{"formula": "ReB₄", "sg": "P6₃/mmc", "xc": "optB86b-vdW, Reuss's bound, as under hydrostatic pressure", "bulk modulus [GPa]": 302}
{"formula": "spinel HgCr₂S₄", "xc": "RPBE", "lattice constant a [Å]": 10.453, "observed": "a = 10.237 Å (spinel)"}
{"formula": "AlSb", "sg": "F4̄3m", "xc": "revPBE", "electronic permittivity": 11.9, "observed": "electronic permittivity = 10.24"}
{"formula": "CoP", "sg": "Pnma", "xc": "PBE+D3", "spin moment of Co [μB]": 0.00}
{"formula": "rock-salt BaO", "xc": "optB88-vdW", "volume [Å³/atom]": 21}
{"formula": "NaBa₂Cu₃S₅", "sg": "C2/m", "xc": "r2SCAN0", "calculated least direct gap [eV]": 3.04}
{"formula": "cubic CoO", "sg": "Fm3̄m", "xc": "BEEF-vdW, with its ensemble's spread", "formation energy [eV/atom]": -0.6, "observed": "formation enthalpy = -239.3 kJ/mol (cubic, 298 K)"}
{"formula": "AlBr₃", "sg": "P2₁/c", "xc": "DFT-LDA", "lattice constant a [Å]": 7.118, "lattice constant b [Å]": 6.751, "lattice constant c [Å]": 9.774, "cell angle β [degrees]": 95.84}
{"formula": "AlB2-type HfB2", "sg": "P6/mmm", "xc": "PBE+D3", "bulk modulus [GPa]": 261, "observed": "bulk modulus = 210 GPa (298 K, derived from measured Young's and shear moduli; common value for TiB2, ZrB2 and HfB2)"}
{"formula": "NaCl-type KBr", "xc": "DFT-LDA", "isotropic shear modulus [GPa]": 9.69, "isotropic Young's modulus [GPa]": 25.1, "isotropic Poisson's ratio": 0.294, "elastic constant C11 [GPa]": 50.3, "elastic constant C12 [GPa]": 5.3, "elastic constant C13 [GPa]": 5.3, "observed": "shear modulus = 7.86 GPa (rock salt, 300 K, Hill average of single-crystal constants, ultrasonic pulse), Young's modulus = 27 GPa, Poisson's ratio = 0.276 (298 K, adiabatic, Hill average of single-crystal elastic constants, ultrasonic), C11 = 34.63 GPa (300 K), C12 = 5.6 GPa (single crystal, extrapolated to 0 K)"}
{"formula": "3R-ZrCl₂", "sg": "R3m", "xc": "r2SCAN+D3", "lattice constant a [Å]": 3.389, "lattice constant c [Å]": 19.378, "observed": "a = 3.382, c = 19.38 Å (diffraction)"}
{"formula": "tetragonal CsPb2Br5", "sg": "I4/mcm", "xc": "HSE06 hybrid DFT", "calculated least direct gap [eV]": 4.20}
{"formula": "Ba2BiInSe5", "sg": "Cmc21", "xc": "r2SCANh", "volume [Å³/atom]": 31, "observed": "volume = 30.29 Å³/atom (293 K, diffraction)"}
{"formula": "spinel ZnCo₂O₄", "xc": "r2SCAN+U", "remark": "the highest of several", "LO phonon at Γ [cm⁻¹]": 724}
{"formula": "cubic perovskite TlMnCl3", "sg": "Pm-3m", "xc": "AM05", "lattice constant a [Å]": 4.960, "observed": "a = 5.02 Å (G0, cubic perovskite, 330 K)"}
{"formula": "B3 BeTe", "xc": "HSEsol", "electronic permittivity": 6.86, "observed": "electronic permittivity = 7 (zinc blende, 298 K, infrared reflection)"}
{"formula": "Sb2O5", "sg": "C2/c", "xc": "r2SCAN0", "calculated band gap [eV]": 3.8, "observed": "Sb2O5 (phase not stated): band gap = 3.0 eV (anodic passive film on the metal)"}
{"formula": "Cs₂Ba₃(P₂O₇)₂", "sg": "P2₁2₁2₁", "xc": "AM05", "lattice constant a [Å]": 8.978, "lattice constant b [Å]": 9.789, "lattice constant c [Å]": 18.796, "observed": "a = 9.017, b = 9.606, c = 18.689 Å (296 K, diffraction, on the paper's own axes)"}
{"formula": "Ce₁₅B₈N₂₅", "sg": "R3̄c", "xc": "revPBE+D3", "net magnetic moment [μB/atom]": 0.0}
{"formula": "CrB-type NiB", "xc": "AM05", "formation energy [eV/atom]": -0.3, "observed": "formation enthalpy = -46 kJ/mol, or -0.2384 eV/atom (quoted from thermochemical reference data)"}
{"formula": "HoFeO₃ perovskite", "xc": "r2SCAN+D4", "lattice constant a [Å]": 5.577, "lattice constant b [Å]": 7.553, "lattice constant c [Å]": 5.221, "observed": "a = 5.283, b = 5.591, c = 7.61 Å (orthorhombic GdFeO3-type perovskite, 300 K, Pbnm setting, powder XRD, on the paper's own axes)"}
{"formula": "orpiment (As₂S₃)", "case": "lattice parameters and atomic positions from r2SCAN+rVV10", "xc": "QSGW", "calculated least direct gap [eV]": 3.61, "observed": "As2S3 (phase not stated): smallest direct gap = 2.9 eV (single crystal, optical absorption and reflectivity)"}
{"formula": "W18O49", "sg": "P2/m", "xc": "revPBE+D3", "spin moment of W [μB]": 0.00}
{"formula": "skutterudite LaRu₄Sb₁₂", "xc": "HSE06 hybrid DFT", "formation energy [eV/atom]": -0.5}
{"formula": "NaCeP₂Se₆", "sg": "P2₁/c", "xc": "revPBE+D3", "spin moment of Ce [μB]": 0.98}
{"formula": "B11 ZrAg", "sg": "P4/nmm", "xc": "r2SCAN+D3", "formation energy [eV/atom]": -0.1}
{"formula": "M'-type YTaO₄", "case": "geometry optimized with r2SCAN", "xc": "an optimally tuned hybrid with spin-orbit coupling", "calculated least direct gap [eV]": 6.81, "observed": "YTaO4 (C2/c): band gap = 5.0 eV (transmittance)"}
{"formula": "CsSCN", "sg": "Pnma", "xc": "HSE06 hybrid DFT", "calculated band gap [eV]": 5.4}
{"formula": "CsPbI2Br", "sg": "Pnma", "case": "on the r2SCAN+rVV10 structure", "xc": "G0W0 from r2SCAN", "calculated band gap [eV]": 3.2}
{"formula": "alpha-Fe₂O₃", "sg": "R3̄c", "xc": "r2SCAN+U", "lattice constant a [Å]": 5.048, "lattice constant c [Å]": 13.785, "observed": "a = 5.038, c = 13.77 Å (alpha-Fe2O3 hematite (corundum type))"}
{"formula": "cubic Sc₂O₃", "xc": "PBE+D3", "remark": "of the electrons alone, at long wavelengths", "refractive index": 2.14, "birefringence": 0.000, "observed": "refractive index = 1.994 (at 589 nm)"}
{"formula": "orthorhombic KCN", "sg": "Pmmn", "xc": "DFT (PBE)", "isotropic shear modulus [GPa]": 5.31, "isotropic Young's modulus [GPa]": 14.3, "isotropic Poisson's ratio": 0.343}